We ran r²SCAN on A15 Nb3Sn (Pm-3n) (+1.5% biaxial strain in the (001) plane, other dimensions held) (remark: doubtful) and found that its E_strain is 6.459 meV per atom.
When Li4I3Cl (Pm-3m) is calculated with PET-OMAD-S (machine-learned potential), the average volume per atom is 23.7 Å³/atom.
We ran RPBE on Al2AsSb (P-4m2) (at 2 GPa) and found that its direction-averaged hole mass mh (harmonic mean) is 0.214 mₑ.
We ran GFN1-xTB (tight binding) on alpha-Sn (+3% biaxial strain in the (001) plane, other dimensions held) and found that its lowest zone-center optical phonon frequency (negative if imaginary) is 197.7 cm^-1.
We ran AM05 on CsBr2F (P4/mmm) (+3% biaxial strain in the (001) plane) and found that its E_strain is 4.880 meV per atom and its mean biaxial stress (tension positive) is 0.707 GPa.
When GaAlAs2 (P3m1) is calculated with PBEsol+D3(BJ), the average volume per atom is 22.2 Å³/atom.
We ran LDA on lime (CaO) (at 8 GPa) and found that its elastic constant C44 is 81.15 GPa, its Poisson's ratio (Voigt–Reuss–Hill average) is 0.249, its aggregate compressional wave velocity VP is 8.873 km/s, its polycrystalline transverse sound velocity is 5.131 km/s and its ΘD (elastic) is 733.4 K. Experiment gives CaO (NaCl type, Fm-3m) at ambient pressure a C44 of 81 GPa (single crystal, 298 K, adiabatic). Experiment gives CaO (rock salt, Fm-3m) at ambient pressure a Poisson's ratio of 0.212 (298 K, Hill average of single-crystal constants, ultrasonic pulse), a longitudinal speed of sound of 8.211 km/s (298 K, Hill average of single-crystal constants, pulse ultrasonics), a transverse speed of sound of 4.92 km/s (298 K, Hill average of single-crystal constants, ultrasonic pulse) and a Debye temperature of 673 K (single crystal, 298 K, from elastic constants, Hill average from single-crystal constants).
When B3 AlAs (at 2 GPa) is calculated with GGA-PBEsol, the Poisson's ratio (Voigt–Reuss–Hill average) is 0.286, the aggregate compressional wave velocity VP is 5.935 km/s, the polycrystalline transverse sound velocity is 3.251 km/s and the ΘD (elastic) is 383.7 K. In experiments on AlAs (F-43m) at ambient pressure, the longitudinal speed of sound is 5.7 km/s (approximate, derived from GaAs/AlAs superlattice line frequencies with elastic model, along growth axis, Raman folded acoustic phonons). In experiments on AlAs (sphalerite, F-43m) at ambient pressure, the Debye temperature is 400 K. In experiments on AlAs (zincblende, F-43m) at ambient pressure, the Poisson's ratio is 0.3.
We ran PW91 on ZrMoC2 (P-6m2) and found that its formation energy is -0.46 eV/atom.
We ran SevenNet-l3i5+D3(BJ) (machine-learned potential) on RbO3I (R3m) and found that its formation energy is -1.14 eV/atom.
When Ca2ZnN2 (I4/mmm) is calculated with GGA-PBEsol, the direction-averaged hole mass mh (harmonic mean) is 0.764 mₑ.
When zincblende InP (at 6 GPa) is calculated with PET-MAD-S 1.6+D3(BJ) (machine-learned potential), the lattice thermal conductivity (κxx + κyy + κzz)/3 at 300 K is 47.18 W/mK and the average lattice thermal conductivity of the isotopically pure crystal at 300 K is 47.58 W/mK. As measured, InP (zincblende, F-43m) at ambient pressure has a thermal conductivity of 70 W/(m K) (298 K).
We ran r²SCAN on CaPb3Se4 (Pm-3m) and found that its effective mass of electrons is 0.14 mₑ.
When zincblende ZnSe is calculated with GGA-PBEsol, the average volume per atom is 22.4 Å³/atom. Experiment gives ZnSe (F-43m) a volume of 22.76 Å³/atom (diffraction).
When AlB2-type HfB2 (P6/mmm) is calculated with PET-OMAD-S (machine-learned potential), the compression modulus is 226 GPa. When it is measured, the bulk modulus is 222 GPa.
We ran r²SCAN+SOC on TaMoN2 (Pmm2) and found that its average volume per atom is 10.4 Å³/atom.